Computed values

Calculations on Tl2LiCrH6 (P-3m1) with CAM-B3LYP yield a theoretical band gap of 3.98 eV.
With BEEF-vdW, we obtain for IrNi3Ag6Al2 (P3m1) (on the lattice of IrNi3Cu6Al2) a density of electronic states g(E) within roughly 0.4 eV on either side of the Fermi level of 0.474 states/eV per atom.
With DFT (LDA), we obtain for C5H5BO4 (P2_1/c) (+2.4% biaxial strain in the (001) plane) a theoretical band gap of 2.50 eV.
With rev-vdW-DF2, we obtain for Co2Ga2S5 (P6_3/mmc) an atomic volume of 17.4 Å3/atom.
Calculations on NbV3CN3 (P3m1) with PBEsol+DMFT yield a maximum dynamically screened moment of a d shell in the paramagnetic state of 0.805 Bohr magnetons, a maximum equal-time d-shell moment of 1.874 Bohr magnetons and a quasiparticle mass enhancement factor m*/mb of 1.758.
Calculations on C6H3I2NO3 (P-1) with evGW0@r²SCAN yield a theoretical band gap of 4.77 eV.
Calculations on Sn2GePb5 (Imm2) with AM05 yield a theoretical band gap of 0.00 eV.
With DFT (r2SCAN), we obtain for NiTa2O6 (Cmmm) (remark: not the ground state) a ΔEf of -2.67 eV atom⁻¹.
With MS1, we obtain for LiBGeS4 (C2) (remark: doubtful: it includes the strain energy of another functional's geometry) a ΔEf of -0.54 eV atom⁻¹.
With PET-OMAD-S (machine-learned potential), we obtain for PbZrO3 (P2_1/m) (+1.2% uniaxial strain along [010]) an atomic volume of 13.7 Å3/atom. Measurements on unstrained PbZrO3 (Pbam) find a volume of 14.25 Å³/atom (300 K, diffraction).
With BEEF-vdW, we obtain for TlCuSe (P6_3/mmc) (remark: doubtful: differences from other cells or methods may come from unequal k-meshes, smearings or other settings) a polycrystalline shear modulus in the Voigt-Reuss-Hill approximation of 17.19 GPa, a Young's modulus (Voigt–Reuss–Hill average) of 44.69 GPa, a c11 of 80.07 GPa, a c12 of 39.74 GPa, a c13 of 20.09 GPa and a c33 of 41.84 GPa.
Calculations on Hf4ZrSSe9 (Cm) with HSE06+D3 yield a theoretical direct gap Eg,dir of 1.380 eV.